RbGeBr3 (space group R3m) by r2SCAN meta-GGA => clamped-ion permittivity ε_∞ computed with the r2SCAN functional 5.54
YPaO₄ (space group P4/mmm, tetragonal) by r2SCAN meta-GGA => clamped-ion permittivity ε_∞ computed with the r2SCAN functional 4.99
CaCu₂S₂ (space group I4₁/amd, tetragonal) by r2SCAN meta-GGA => clamped-ion permittivity ε_∞ computed with the r2SCAN functional 6.34
Ca7Se6Cl2 (space group P4/mmm) by r2SCAN meta-GGA => clamped-ion permittivity ε_∞ computed with the r2SCAN functional 4.47
Ga₂Al₄O₉ (space group C2/m, monoclinic) by r2SCAN meta-GGA => clamped-ion permittivity ε_∞ computed with the r2SCAN functional 3.22
barium copper sulfur fluoride (space group Cmcm, orthorhombic) by r2SCAN meta-GGA => clamped-ion permittivity ε_∞ computed with the r2SCAN functional 4.69
chalcopyrite magnesium silicon arsenide (space group I-42d, tetragonal) by r2SCAN meta-GGA => clamped-ion permittivity ε_∞ computed with the r2SCAN functional 8.70
K₃NaS₂ (space group Ibam, orthorhombic) by r2SCAN meta-GGA => clamped-ion permittivity ε_∞ computed with the r2SCAN functional 3.01
Cs2NaBiCl6 (space group Fm-3m) by r2SCAN meta-GGA => clamped-ion permittivity ε_∞ computed with the r2SCAN functional 2.97
defect chalcopyrite mercury gallium telluride by r2SCAN meta-GGA => clamped-ion permittivity ε_∞ computed with the r2SCAN functional 9.92
potassium lutetium tetrafluoride (space group P2₁/m, monoclinic) by r2SCAN meta-GGA => clamped-ion permittivity ε_∞ computed with the r2SCAN functional 2.32
cubic sodium tungstate by r2SCAN meta-GGA => clamped-ion permittivity ε_∞ computed with the r2SCAN functional 2.69
CuAuI₂ (space group Cmme, orthorhombic) by r2SCAN meta-GGA => clamped-ion permittivity ε_∞ computed with the r2SCAN functional 6.29
CdSbS₂Cl (space group Pnma, orthorhombic) by r2SCAN meta-GGA => clamped-ion permittivity ε_∞ computed with the r2SCAN functional 7.34
Ba₂TiSnO₆ (space group Fm-3m, cubic) by r2SCAN meta-GGA => clamped-ion permittivity ε_∞ computed with the r2SCAN functional 4.86
rock-salt cesium iodide by r2SCAN meta-GGA => clamped-ion permittivity ε_∞ computed with the r2SCAN functional 2.69; vs measured: CsI (Pm-3m): electronic permittivity = 3 (table mostly at 300 K)
Cs₃SbS₂F₄ (space group P1, triclinic) by r2SCAN meta-GGA => clamped-ion permittivity ε_∞ computed with the r2SCAN functional 2.87
thallium hafnium chloride (space group Fm-3m, cubic) by r2SCAN meta-GGA => clamped-ion permittivity ε_∞ computed with the r2SCAN functional 3.69
RbBi₂BrF₆ (space group C2/m, monoclinic) by r2SCAN meta-GGA => clamped-ion permittivity ε_∞ computed with the r2SCAN functional 3.29
Cs₂Be₂(SO₄)₃ (space group Imm2, orthorhombic) by r2SCAN meta-GGA => clamped-ion permittivity ε_∞ computed with the r2SCAN functional 2.18
BaMgAsH (space group P3m1, trigonal) by r2SCAN meta-GGA => clamped-ion permittivity ε_∞ computed with the r2SCAN functional 7.18
beryllium metaphosphate (space group Fdd2, orthorhombic) by r2SCAN meta-GGA => clamped-ion permittivity ε_∞ computed with the r2SCAN functional 2.00
LiZnIn₂P₃ (space group I-4m2, tetragonal) by r2SCAN meta-GGA => clamped-ion permittivity ε_∞ computed with the r2SCAN functional 9.63
ilmenite sodium niobate by r2SCAN meta-GGA => clamped-ion permittivity ε_∞ computed with the r2SCAN functional 3.69
HfTiO4 (space group P2/c) by r2SCAN meta-GGA => clamped-ion permittivity ε_∞ computed with the r2SCAN functional 5.39
RbKAuSb (space group Pmmn) by r2SCAN meta-GGA => clamped-ion permittivity ε_∞ computed with the r2SCAN functional 6.71
Tl₄BrCl₃ (space group Im-3m, cubic) by r2SCAN meta-GGA => clamped-ion permittivity ε_∞ computed with the r2SCAN functional 5.27
InGaSe₂ (space group R3m, rhombohedral) by r2SCAN meta-GGA => clamped-ion permittivity ε_∞ computed with the r2SCAN functional 7.12
Be2(BO3)F (space group R32) by r2SCAN meta-GGA => clamped-ion permittivity ε_∞ computed with the r2SCAN functional 2.21
stannite Cu₂ZnSiTe₄ (space group I-42m, tetragonal) by r2SCAN meta-GGA => clamped-ion permittivity ε_∞ computed with the r2SCAN functional 10.75
zinc telluride by r2SCAN meta-GGA => clamped-ion permittivity ε_∞ computed with the r2SCAN functional 7.82; vs measured: electronic permittivity = 7.28
Tl2LuYO4 (space group P3m1) by r2SCAN meta-GGA => clamped-ion permittivity ε_∞ computed with the r2SCAN functional 6.23